| Formula | Space group | System | Theory | Remark | Calculated G₀W₀ quasiparticle band gap [eV] | lab value |
|---|---|---|---|---|---|---|
| B1 BaTe | - | - | G0W0 from r2SCAN | - | 3.03 | - |
| Na6Mg(SO4)4 | C2 | - | G0W0 from r2SCAN | - | 9.46 | - |
| Cs2BeI4 | Pnma | - | G0W0 from r2SCAN | - | 6.32 | - |
| U2B2O8(SeO3) | P-1 | - | G0W0 from r2SCAN | - | 5.20 | - |
| Nd2(C2H10N2)(SO4)4 | P-1 | - | G0W0 from r2SCAN | 4f levels left out | 9.58 | - |
| InNbMoO7 | P21/m | - | G0W0 from r2SCAN | - | 3.06 | - |
| Ti6Sn4W3MoO32 | P1 | - | G0W0 from r2SCAN | - | 3.79 | - |
| MgB12C2 | Imma | - | G0W0 from r2SCAN | - | 3.18 | - |
| GaPHCl | P-3m1 | - | G0W0 from r2SCAN | - | 3.65 | - |
| Ba8Bi4Rh3IrO20 | P1 | - | G0W0 from r2SCAN | - | 0.90 | - |
| Na3CaBiO5 | C2/m | against: water | G0W0 from r2SCAN | - | 3.65 | - |
| Li2MgO2 | P-3m1 | atoms: as cut | G0W0 from r2SCAN | - | 8.43 | - |
| Ba2Sr2O(O2)3 | Pmma | - | G0W0 from r2SCAN | - | 5.42 | - |
| Rb6ZnAs2Te | R-3m | - | G0W0 from r2SCAN | - | 2.03 | - |
| WSeS | P-3m1 | - | G0W0 from r2SCAN | - | 0.99 | WSeS (P3m1): optical gap = 1.89 eV (film, 1 layer, 4 K, reflectance contrast and photoluminescence) |
| Na2MgTi(PO4)2(SO4) | Cc | - | G0W0 from r2SCAN | - | 5.15 | - |